## Cu2LuO4 (space group I41/a, No. 88), (110)-oriented surface
r2SCAN+U+rVV10 results
remark: may be polar
specific surface energy: 1.9 J m⁻²

## Na2O (space group Fm-3m, No. 225), Ca-on-Na substitution (Ca_Na)
a hydrogen-like model (on r2SCAN's band mass) results
remark: a hydrogen-like estimate
impurity donor depth below the bottom of the conduction band with the HSE06 hybrid functional: 0.12 eV
distance of the deepest charge transition level from the closer band edge, calculated with HSE06: 0.12 eV

## Al7Cu24As (space group Pm-3m, No. 221)
DFT (r2SCAN) results
bulk modulus: 149 GPa

## Pt9Pd4Hf2 (space group Cmmm, No. 65)
DFT (r2SCAN) results
density: 17.94 g/cm^3
energy relative to competing phases: 6 meV/atom
E_coh: 5.98 eV per atom
DOS(E_F): 0.99 per eV per atom

## Sc3PtIn2 (space group P-3m1)
DFT (r2SCAN) results
bulk modulus: 94 GPa

## SnNaI3 (space group Pnma, No. 62)
hybrid DFT (HSE06) results
calculated direct gap E_g^dir: 1.76 eV
calculated band gap including spin-orbit coupling: 1.48 eV
density: 4.37 g/cm^3
energy relative to competing phases: 40 meV/atom

## HfAl4C4 (space group P-3m1)
hybrid DFT (HSE06) results
net magnetic moment μ: 0.0 Bohr magnetons per atom

## B3AsP2 (space group P3m1)
r2SCAN+rVV10 results
net magnetic moment μ: 0.0 Bohr magnetons per atom

## HfZnGaAl (space group Pmmm), (111) surface
DFT (r2SCAN) results
specific surface energy: 1.5 J m⁻²

## ZrCuKTeSe2 (space group P21/m, No. 11)
DFT (r2SCAN) results
enthalpy of formation: -1.2 eV per atom

## CuTa31C32 (space group Pm-3m, No. 221), no spin
DFT (r2SCAN) results
volume per atom: 11 A^3/atom

## Li3MnAu4Sn4 (space group P-43m)
DFT (r2SCAN) results
site magnetic moment (max.): 4.24 Bohr magnetons
saturation magnetic polarisation J_s: 0.18 T
abs(P(E_F)): 2 %
energy gain of the FM state over the most stable alternative spin configuration: 11 meV per magnetic atom

## Sc3B2CHF (space group P3m1, No. 156)
DFT (r2SCAN) results
calculated bandgap energy: 0.0 eV

## SrBON (space group P21/c)
r2SCAN+U ΔSCF, scaled to measurement results
estimated lowest 4f→5d absorption energy of Ce³⁺: 3.23 eV

## Pb8CdB6O18 (space group R-3, No. 148)
r2SCAN+U, scaled to measurement results
r2SCAN+U-derived photon energy of Mn(II) emission: 1.80 eV

## ScNdO3 (space group Pnma, No. 62)
hybrid DFT (HSE06) results
remark: 4f levels left out
calculated bandgap energy: 6.2 eV
measured: ScNdO3 (Pnma): band gap 5.52 eV (film, ellipsometry)